Simulation summary

compound & symmetry & system & theory & remark & result & lab value \\
\hline
magnesium scandium platinum silicide MgScPt$_{4}$Si$_{2}$ & Amm2 & Au substitutional on Pt (site 2 of 2), 1 out of 12 & r2SCAN & - & lattice parameter along the a axis 7.020 Å; b-axis length 3.577 Å; unit cell dimension c 10.07 Å; average distance from the impurity site to the 3 nearest atoms 2.599 Å; ΔV$_{atom}$/V$_{atom}$ 0.789 % & - \\
YNbSi & P4/nmm & - & r2SCAN & - & density of states within about 0.2 eV of the Fermi energy 0.989 states/eV per atom & - \\
tantalum niobium vanadium nitride Ta$_{2}$NbVN$_{4}$ & P-6m2 & - & SevenNet-0 (machine-learned potential) & without LO-TO splitting & highest-frequency Γ mode without LO–TO splitting 594 cm-1 & - \\
Co2Cu3NiAl6 & Pm & - & r2SCAN & - & heat of formation -0.42 eV/atom & - \\
YAuBi2 & P4/mmm & neutral Au-on-Y antisite, 32-atom cell, from the pure elements & LDA & doubtful: it includes the strain energy of another functional's geometry & defect formation energy 2.80 eV & - \\
Au-In compound AuIn$_{2}$ & Fm-3m & - & PBEsol+SOC & - & density of states within about 0.4 eV of the Fermi energy 0.346 states/eV per atom & - \\
magnesium selenate & I-4 & - & LDA & - & second-order elastic constant C$_{33}$ 12.75 GPa; second-order elastic constant C$_{44}$ 3.55 GPa; ν$_{H}$ 0.304; polycrystalline P-wave velocity 2.613 km/s; S-wave velocity of the polycrystalline material 1.387 km/s; elastic Debye temperature θ$_{D}$ 177.0 K & - \\
VPd12 & Im-3 & Pt substituting for Pd, 8.33% Pt & LDA & - & density of states within about 0.4 eV of the Fermi energy 1.250 states/eV per atom & - \\
strontium iron cobalt silicide SrFeCoSi$_{2}$ & - & (100) slab, thickness ≈ 12 Å, Ba substituted for the outermost Sr & PBEsol & - & WF 3.46 eV & - \\
Ti$_{4}$Co$_{7}$Ge$_{3}$Si$_{3}$ & R3m & neutral Ti vacancy (12-fold site), 34-atom host supercell, chemical potentials taken from the elemental phases & r2SCAN & - & defect formation energy 3.04 eV & - \\
Ta-Nb-W-Ru compound Ta$_{5}$NbW$_{3}$Ru$_{3}$ & Pm & - & r2SCAN & doubtful: the average over energy may be far from the value at the Fermi level itself, and can even change the other way & density of states within about 0.4 eV of the Fermi energy 0.408 states/eV per atom & - \\
Hf-Cu-Zn compound Hf$_{6}$CuZn$_{5}$ & C2/m & Au substitutional on Zn (site 1 of 3), 1 out of 10 & PET-OMat-S (machine-learned potential) & - & substitution energy E$_{sub}$ -0.32 eV & - \\
Cd$_{3}$PbSSeTe$_{2}$ & Fmmm & - & r2SCAN & - & density of states within about 0.4 eV of the Fermi energy 0.182 states/eV per atom & - \\
HgZnTe2 & Pmn21 & (100) surface, 8.9 Å film & HISS+SOC & - & calculated smallest direct gap 1.941 eV & - \\
In3GaSe3S & - & neutral Se vacancy (site 3 of 3) in a sheet, 32-atom cell, from the pure elements & r2SCAN+D3(BJ)-ATM & doubtful: it includes the strain energy of another functional's geometry & defect formation energy 2.19 eV & - \\
mercury(II) cyanamide & P2$_{1}$/c & - & HSE06 & - & calculated widest gap in the density of states around E$_{F}$ 2.989 eV; calculated highest occupied to lowest unoccupied eigenvalue gap 2.989 eV & - \\
TiTaNb2N4 & P4mm & - & PBEsol & - & cell volume per atom 10.2 Å3/atom & - \\
NaAlP$_{2}$Se$_{6}$ & C2 & free-standing 2D crystal, 1-layer & HSE06+D3 & - & IP 6.78 eV & - \\
Ti2V2GeSi & P4mm & Zr substituting for V, 1 in 8 & MS1 & doubtful: it includes the strain energy of another functional's geometry & substitution energy E$_{sub}$ 1.04 eV & - \\
cadmium mercury telluride Cd$_{2}$HgTe$_{3}$ & Pmn2$_{1}$ & (100) surface plane, slab thickness = 9.2 Å & HISS & - & calculated smallest direct gap 2.083 eV & - \\
La2CuAuIn6 & Amm2 & - & r2SCAN & - & bulk modulus B$_{0}$ 71 GPa & - \\
ordered ZnS$_{0.25}$Te$_{0.75}$ & R3m & Sb substitutional on Te (site 2 of 3), 1 out of 12 & r2SCAN+D3(BJ) & doubtful: the moment doesn't fit the electron count, so bands are partly filled on this k-mesh & net spin magnetic moment per cell 0.556 Bohr magnetons; maximum local spin moment 0.123 Bohr magnetons & - \\
La-Cu-Ga compound LaCu$_{2}$Ga$_{3}$ & P6/mmm & Sn substitutional on Ga, 1 out of 18 & r2SCAN & - & density of states within about 0.4 eV of the Fermi energy 0.314 states/eV per atom & - \\
Zr$_{4}$AlC$_{2}$Sb & P-6m2 & - & LDA & doubtful: it includes the strain energy of another functional's geometry & heat of formation -0.79 eV/atom & - \\
CsPbI3 & Cmcm & - & HSE06 & - & cell volume per atom 47.8 Å3/atom & CsPbI3 (Pnma): volume 44.39 Å³/atom (293 K, diffraction) \\
titanium tantalum tungsten nitride Ti$_{2}$TaW$_{2}$N$_{5}$ & P3m1 & neutral W-on-Ti antisite (site 1 of 2), 40-atom host supercell, chemical potentials taken from the elemental phases & PBEsol & - & defect formation energy 2.05 eV & - \\
rubidium cobalt nickel sulfide Rb$_{2}$Co$_{2}$NiS$_{4}$ & Fmmm & neutral Ni vacancy, 36 atoms per supercell & HSE06 & - & calculated widest gap in the density of states around E$_{F}$ 1.003 eV; calculated highest occupied to lowest unoccupied eigenvalue gap 1.003 eV; net spin magnetic moment per cell 10 Bohr magnetons; maximum local spin moment 1.396 Bohr magnetons & - \\
SnGeSi$_{12}$ & R3m & neutral Si vacancy (site 8 of 12), 56-atom host supercell, chemical potentials taken from the elemental phases & r2SCAN & doubtful & defect formation energy 3.33 eV & - \\
ordered Hf$_{0.75}$Zr$_{0.25}$C & Pm-3m & - & r2SCAN & - & density of states within about 0.4 eV of the Fermi energy 0.125 states/eV per atom & - \\
CdZn7S6Se2 & P1 & neutral Zn vacancy (site 7 of 7), 32-atom cell, from the pure elements & r2SCAN+D3(BJ)-ATM & doubtful: it includes the strain energy of another functional's geometry & defect formation energy 4.44 eV & - \\
Au-Cu-In compound Au$_{4}$Cu$_{4}$In & I4/m & (100) surface plane, slab thickness = 16.1 Å & HSE06 & - & WF 4.39 eV & - \\
copper hydride & P6$_{3}$mc & - & PBEsol & - & cell volume per atom 7.8 Å3/atom & volume 8.36 Å³/atom (diffraction) \\